Calculated properties

LDA run on InS [R3m, no. 160] finished: mean atomic volume = 25 A^3/atom [measured: InS (Pnnm): volume = 23.29 Å³/atom (diffraction)]